[PBE+D3] orthorhombic InSeBr (space group Pnma, no. 62): heat of formation = -0.74 eV per atom
[LAK] orthorhombic InGa2P2As (space group Imm2, no. 44) (remark: doubtful: it includes the strain energy of another functional's geometry): heat of formation = -0.47 eV per atom
[GGA-PBEsol] theta-Al2O3 (remark: doubtful: it includes the strain energy of another functional's geometry): heat of formation = -3.02 eV per atom; vs measured: Al2O3 (corundum, R-3c): formation enthalpy -1675.7 kJ/mol (single crystal, 298.15 K, combustion calorimetry)
[GGA-PBE] orthorhombic BaPbCu2O4 (barium lead copper oxide) (space group Amm2, no. 38): heat of formation = -1.20 eV per atom
[rSCAN] PbHgSe2 (space group R-3m): heat of formation = -0.37 eV per atom
[GGA-PBEsol] W2MoO9 (space group P-3m1): heat of formation = -2.07 eV per atom
[PET-OMAD-S (machine-learned potential)] trigonal Cd5PbSe6 (cadmium lead selenide) (space group P-3m1, no. 164): heat of formation = -0.48 eV per atom
[MACE-MPA-0 (machine-learned potential)] trigonal MgHgSeTe (space group P3m1, no. 156): heat of formation = -0.60 eV per atom
[r2SCAN meta-GGA] tetragonal SrCaZr2O6 (strontium calcium zirconium oxide) (space group P4/mmm, no. 123): heat of formation = -3.53 eV per atom
[GGA-PBEsol] PbSiGe2 (space group P2) (remark: doubtful: it includes the strain energy of another functional's geometry): heat of formation = 0.29 eV per atom
[GGA-PBE] PdS2 (space group P-3m1) (remark: doubtful: it includes the strain energy of another functional's geometry): heat of formation = -0.17 eV per atom; vs measured: PdS2 (Pbca): formation enthalpy -19.4 kcal/mol (298 K)
[PBE+D3(BJ)] trigonal HfZrSnSe6 (hafnium zirconium tin selenide) (space group P3m1, no. 156): heat of formation = -1.01 eV per atom
[GGA-PBE] monoclinic TaMoN2 (tantalum molybdenum nitride) (space group C2/m, no. 12): heat of formation = -0.69 eV per atom
[GGA-PBEsol] rhombohedral Cu4S2SeTe (space group R3m, no. 160): heat of formation = -0.01 eV per atom
[PBE+U] monoclinic Ba2PdNiF9 (barium palladium nickel fluoride) (space group P21, no. 4): heat of formation = -2.99 eV per atom
[GGA-PBEsol] monoclinic Li2In2SeS3 (space group C2, no. 5): heat of formation = -0.93 eV per atom
[DFT-LDA] monoclinic MoPtTe4 (molybdenum platinum telluride) (space group P2/m, no. 10) (remark: doubtful: it includes the strain energy of another functional's geometry): heat of formation = -0.13 eV per atom
[DFT-LDA] KScF4 (space group I-4m2) (remark: doubtful: it includes the strain energy of another functional's geometry): heat of formation = -3.63 eV per atom
[vdW-DF] Ni7Al2Si2 (space group P-6m2) (remark: doubtful: it includes the strain energy of another functional's geometry): heat of formation = -0.39 eV per atom
[PET-OMat-S (machine-learned potential)] cubic Sc-Ta-Ti compound ScTaTi4 (space group F-43m, no. 216): heat of formation = 0.26 eV per atom
[r2SCAN meta-GGA] orthorhombic CdMnTe2 (cadmium manganese telluride) (space group Pmn21, no. 31) (remark: not the ground state; doubtful: it includes the strain energy of another functional's geometry): heat of formation = -0.57 eV per atom
[GGA-PBEsol] tetragonal Ti2SiV (space group P4/mmm, no. 123): heat of formation = -0.46 eV per atom
[GGA-PBEsol] In2GaAs3 (space group P63mc) (remark: doubtful: it includes the strain energy of another functional's geometry): heat of formation = -0.19 eV per atom
[GGA-PBE] LuS (space group F-43m): heat of formation = -1.53 eV per atom; vs measured: LuS (Fm-3m): formation enthalpy -416.6 kJ/mol (powder, 298 K, Knudsen effusion mass spectrometry with Gibbs-Duhem integration)
[r2SCAN meta-GGA] orthorhombic Ni-Pd-In compound Ni2PdIn3 (space group Cmmm, no. 65): heat of formation = -0.32 eV per atom
[PET-OMat-S (machine-learned potential)] tetragonal Ti-Ta-Mo-Al compound Ti2TaMoAl12 (space group P4/mmm, no. 123): heat of formation = -0.35 eV per atom
[rev-vdW-DF2] hexagonal InB3N2P2 (space group P-6m2, no. 187): heat of formation = 0.55 eV per atom
[optB88-vdW] rhombohedral Mg5Hg2O7 (magnesium mercury oxide) (space group R-3m, no. 166) (remark: doubtful: it includes the strain energy of another functional's geometry): heat of formation = -2.30 eV per atom
[MACE-MPA-0 (machine-learned potential)] trigonal Al2BP3 (space group P3m1, no. 156): heat of formation = -0.28 eV per atom
[r2SCAN meta-GGA] orthorhombic Pb8S2Se3Te3 (space group Pmm2, no. 25) (remark: doubtful: it includes the strain energy of another functional's geometry): heat of formation = -0.58 eV per atom
[GGA-PBEsol] trigonal ordered In0.5Al0.5Sb (space group P3m1, no. 156): heat of formation = -0.09 eV per atom
[r2SCAN meta-GGA] trigonal CuInO2 (copper indium oxide) (space group P3m1, no. 156) (remark: doubtful: it includes the strain energy of another functional's geometry): heat of formation = -0.99 eV per atom